{"formula": "(0 1 0)-oriented Ag2TeS3 surface", "sg": "Cc", "case": "film 11.4 angstroms in thickness", "xc": "DFT (PBEsol)", "ionization potential [eV]": 5.1}
{"formula": "Fe3PtNi4", "sg": "R-3m", "case": "neutral Pt-on-Fe antisite, 32-atom cell", "xc": "hybrid DFT (HSE06)", "average DOS within approximately ±0.4 eV of the Fermi level [states/eV per atom]": 0.261, "spin polarisation in the vicinity of the Fermi level [%]": -32.24, "largest atomic spin magnetic moment [μ_B]": 3.354}
{"formula": "CsBC4N4", "sg": "C2/c", "case": "Ge at the B position, substituted fraction x = 1/4", "xc": "PET-OMat-S (machine-learned potential)", "substitution energy E_sub [eV]": 3.3}
{"formula": "Ga2Al5As7", "sg": "R3m", "case": "neutral Al vacancy defect (site 4 of 5), 42-atom supercell, referenced to the pure elements", "xc": "hybrid DFT (HSE06)", "remark": "doubtful: it includes the strain energy of another functional's geometry", "formation energy E_f [eV]": 5.1}
{"formula": "(1 1 0)-oriented HfPdCu surface", "sg": "I4mm", "case": "film 9.5 angstroms in thickness", "xc": "HSEsol", "work function Φ [eV]": 4.4}
{"formula": "AgCu7", "sg": "Cmmm", "case": "In at the Ag position, substituted fraction x = 1/4", "xc": "r2SCAN+D3(BJ)-ATM", "average DOS within approximately ±0.4 eV of the Fermi level [states/eV per atom]": 0.287}
{"formula": "(1 0 0)-oriented LiMgBN2 surface", "sg": "I-4m2", "case": "film 3.8 angstroms in thickness", "xc": "hybrid DFT (HSE06)", "computed band gap [eV]": 3.6}
{"formula": "Cr23C6", "sg": "Fm-3m", "case": "Si at the C position, substituted fraction x = 1/6", "xc": "rMGGAC", "average DOS within approximately ±0.4 eV of the Fermi level [states/eV per atom]": 0.834}
{"formula": "HfTi7C2N2", "sg": "Pmm2", "xc": "DFT (LDA)", "average DOS within approximately ±0.4 eV of the Fermi level [states/eV per atom]": 0.606}
{"formula": "(1 1 0)-oriented Co3GaAl2 surface", "sg": "P4/mmm", "case": "film 4.0 angstroms in thickness", "xc": "TASK", "average DOS within approximately ±0.2 eV of the Fermi level [states/eV per atom]": 0.907, "spin polarisation in the vicinity of the Fermi level [%]": -62.97, "largest atomic spin magnetic moment [μ_B]": 1.550}
{"formula": "PbO", "sg": "P63mc", "case": "atomically thin sheet, 1-layer", "xc": "DFT (r2SCAN)", "remark": "doubtful: it includes the strain energy of another functional's geometry", "E_f [eV per atom]": -1.2}
{"formula": "MnFeCo2Ni4", "sg": "P4mm", "xc": "DFT (PBEsol)", "average DOS within approximately ±0.4 eV of the Fermi level [states/eV per atom]": 1.134, "spin polarisation in the vicinity of the Fermi level [%]": -1.19, "largest atomic spin magnetic moment [μ_B]": 2.814}
{"formula": "(1 1 0)-oriented VTiSi4 surface", "sg": "F222", "case": "film 4.0 angstroms in thickness", "xc": "DFT (PBEsol)", "work function Φ [eV]": 4.0}
{"formula": "SrFe2OS2", "sg": "Pmmn", "xc": "LAK", "remark": "not the ground state; doubtful: it includes the strain energy of another functional's geometry", "E_f [eV per atom]": -1.6}
{"formula": "(10-10)-oriented MgIrGe surface", "sg": "P-62m", "case": "film 22.8 angstroms in thickness", "xc": "MS0", "average DOS within approximately ±0.2 eV of the Fermi level [states/eV per atom]": 0.408}
{"formula": "(1 0 0)-oriented GaAlBAs3 surface", "sg": "Imm2", "case": "film 9.4 angstroms in thickness", "xc": "DFT (r2SCAN)", "ionization potential [eV]": 4.9}
{"formula": "Rh2Zn", "sg": "I4/mmm", "xc": "PET-OMAD-S (machine-learned potential)", "volume [Å3/atom]": 13}
{"formula": "CaZnO2", "sg": "Pnma", "case": "Ag at the Ca position, substituted fraction x = 1/8", "xc": "DFT (r2SCAN)", "unit-cell edge length a [Å]": 5.594, "lattice parameter b [Å]": 3.180, "c lattice constant [Å]": 10.67, "mean distance between the dopant and its 7 nearest neighbours [Å]": 2.485, "relative change in volume per atom [%]": -0.152}
{"formula": "(10-10)-oriented IrAl2 surface", "sg": "P-62m", "case": "film 12.3 angstroms in thickness", "xc": "r2SCAN+SOC", "remark": "doubtful: it includes the strain energy of another functional's geometry", "surface energy [J/m2]": 2.0}
{"formula": "In7N6As", "sg": "P1", "case": "neutral In vacancy defect (site 5 of 7), 28-atom simulation cell", "xc": "DFT (PBEsol)", "average DOS within approximately ±0.4 eV of the Fermi level [states/eV per atom]": 0.262}
{"formula": "Ca3CoMnO6", "sg": "R-3c", "xc": "DFT (PBEsol)", "volume [Å3/atom]": 11, "measured": "volume = 11.58 Å³/atom (diffraction)"}
{"formula": "CaIn2SnTe4", "sg": "P2/m", "xc": "SCAN", "average DOS within approximately ±0.4 eV of the Fermi level [states/eV per atom]": 0.427}
{"formula": "PtB", "sg": "I4/mmm", "case": "(100) surface, 3.8 Å film", "xc": "DFT (LDA)", "computed band gap [eV]": 0.0}
{"formula": "(0 0 1)-oriented RhAsP surface", "sg": "P21/c", "case": "film 8.2 angstroms in thickness", "xc": "DFT (LDA)", "remark": "doubtful: it includes the strain energy of another functional's geometry", "surface energy [J/m2]": 1.5}